First-principles data

orthorhombic Mn2Mg5Ga (Pbam) by r2SCAN meta-GGA -> bulk modulus B 49 GPa
orthorhombic Hg3CdS2Se2 (Cmm2) by DFT (PBEsol) -> bulk modulus B 56 GPa
tetragonal V2MnPd9 (P4/mmm), cell parameters taken from Nb2MnPd9 by DFT (PBEsol) -> bulk modulus B 158 GPa
rhombohedral Li3SbSSe3 (R3m) by SevenNet-0 (machine-learned potential) -> bulk modulus B 6 GPa
Hg2Zn3Se4Te (R3m) by SevenNet-l3i5 (machine-learned potential) -> bulk modulus B 48 GPa
cubic Mo6RhPd (Pm-3) by DFT (PBEsol) -> bulk modulus B 277 GPa
orthorhombic Ti5Cd3 (Cmmm) by PET-OMat-S (machine-learned potential) -> bulk modulus B 89 GPa
MgZnTe2O8 (P2) by CHGNet 0.3.0 (machine-learned potential) -> bulk modulus B 106 GPa
rhombohedral Pb2CdSnTe4 (R-3m) by r2SCAN meta-GGA -> bulk modulus B 45 GPa
trigonal TiTaMn4 (P-3m1) by SevenNet-0 (machine-learned potential) -> bulk modulus B 202 GPa
Co3CuAl3 (R3m) by EAM (force field) (remark: doubtful: it relaxed to a cell whose proportions differ from the given one's by over 8%) -> bulk modulus B 88 GPa
hexagonal ordered Mo0.5W0.5C (P-6m2) by HSE06 hybrid DFT -> bulk modulus B 408 GPa [experiment: Mo0.5W0.5C (alloy, P-6m2): bulk modulus 399.9 GPa (in situ high-pressure XRD)]
triclinic Zn2Pb2AsP2Sb (P1) by PET-MAD-S 1.6 (machine-learned potential) -> bulk modulus B 55 GPa
monoclinic Zr4Ta4SiGe3 (Pm), cell parameters taken from Zr4Mo4SiGe3 by r2SCAN meta-GGA -> bulk modulus B 208 GPa
AuCu7 (Fm-3m) by DFT (PBEsol) -> bulk modulus B 168 GPa
tetragonal AgIn3Sb2Se2 (P-4m2) by MACE-MPA-0 (machine-learned potential) -> bulk modulus B 41 GPa